DFT results

Crystal	Space group	Case	expt.	Functional	Remark	Result
AuGaN2Zr4	P-6m2, #187	-	-	r2SCAN	-	volume 16.3 Å³ per atom
Mg3Gd2Ni2	Cmmm	(110) surface, 11.4 Å film	-	HSE06	-	work function 3.37 eV
Ge2MnNiY(100) slab	I-4m2, #119	film thickness 8.0 Å	-	LDA	-	net magnetic moment 0.61 μB per atom
Te4Ti5	I4/m, #87	Li_Ti defect (7-fold site), 1-in-15 replacement	-	r2SCAN	-	substitution energy 0.01 eV
HfPtS2Se2	P-3m1, #164	-	-	HSEsol	-	calculated widest gap near the Fermi level 0.900 eV; calculated gap between filled and empty levels 0.900 eV
Fe8PtTi3	P3m1, #156	neutral Va_Fe defect (site 2 of 4), calculated in a cell of 36 atoms	-	r2SCAN+rVV10	doubtful	density of states within about 0.4 eV of the Fermi level 0.731 states/eV per atom; spin polarisation near the Fermi level -31.84 %; net spin moment of the cell 46.86 μB; largest spin moment on one atom 2.751 μB
Ir4Mn	I4/m, #87	-	-	SevenNet-l3i5 (machine-learned potential)	not the ground state	volume 14.0 Å³ per atom
Ag2CuSc3Se6	P-31m, #162	-	-	PBEsol	-	bulk modulus 79 GPa
CMo2Si(11-20) slab	P-6m2, #187	film thickness 5.9 Å	-	MS-B86bl	-	work function 3.80 eV
RbK2Tl3I6	C2/m	-	-	PET-OMAD-S (machine-learned potential)	-	shear modulus (Hill average) 5.65 GPa; Young's modulus (Hill average) 14.97 GPa; highest zone-centre vibration of the computed cell 101.4 cm⁻¹; energy of mixing from RbTlI2 and KTlI2 in the R-3m structure 0.691 meV/atom; Poisson's ratio (Hill average) 0.326; longitudinal speed of sound in a polycrystal 2.094 km/s
Cu8In(100) slab	I4/mmm, #139	film thickness 11.6 Å	-	PBEsol	-	surface energy 1.71 J/m²
TeS2 (tellurium disulfide)	C2, #5	2D sheet, 2 ML	-	LDA	-	hole mass (harmonic mean over directions) 1.236 m_e
Ir3V	Pm-3m, #221	Pd_V defect, 1-in-8 replacement	-	HSE06	-	substitution energy 3.25 eV
Br6FeZr	C2/m, #12	S_Br defect (site 2 of 2), 1-in-24 replacement	-	r2SCAN+rVV10	doubtful: it includes the strain energy of another functional's geometry	substitution energy 1.93 eV
K2ScRuO6	Fm-3m	Ca substituting for Sc, 1 in 4	-	HSE12s	doubtful: the cells may be in different spin or electronic states, so their differences needn't come from the stated change	density of states within about 0.4 eV of the Fermi level 0.233 states/eV per atom
Mg2STe(110) slab	I-42d, #122	film thickness 10.7 Å	-	HISS	-	calculated band gap 3.73 eV
MgTa2O6	P42/mnm	Ge substituting for Mg, 1 in 4	undoped MgTa2O6 (P42/mnm): band gap = 4.28 eV (absorption edge in optical transmission)	PBEsol0	-	calculated widest gap near the Fermi level 2.619 eV; calculated gap between filled and empty levels 2.619 eV
Co4PtRh2(11-20) slab	R3m, #160	film thickness 6.5 Å	-	vdW-DF2	doubtful: it includes the strain energy of another functional's geometry	surface energy 1.49 J/m²
InSbS	C2/m	sheet, 1 layer	-	r2SCAN+D4	doubtful: it includes the strain energy of another functional's geometry	formation energy -0.38 eV per atom
STe3Zn4	P3m1, #156	Au_Zn defect (site 4 of 4), 1-in-16 replacement	-	HSE06	doubtful: it includes the strain energy of another functional's geometry	substitution energy 1.65 eV
BeO	Pm-3n	F substituting for O, 1 in 24	undoped BeO (P63mc): band gap = 10.6 eV	PBEsol	-	calculated widest gap near the Fermi level 4.913 eV; calculated gap between filled and empty levels 0.000 eV
F6GaRu	R-3, #148	-	-	HSE06	doubtful	calculated widest gap near the Fermi level 2.799 eV
Ag4As3Ba2Bi	P-4m2, #115	neutral Kr_i defect, 30-atom supercell, referenced to the pure elements	-	MS-PBEl	doubtful: it includes the strain energy of another functional's geometry	formation energy 4.54 eV
rocksalt quicklime	-	H_O defect, 1-in-27 replacement	-	r2SCAN	-	lattice constant a 4.798 Å; mean distance from the doped site to its 6 nearest neighbours 2.497 Å; change in volume per atom 0.211 %